Computed values

Experimentally, AlPO4 (P3121) has a volume of 12.89 Å³/atom (diffraction). With r2SCAN, we obtain for AlPO4 in P6 a volume of 19.2 Å³/atom.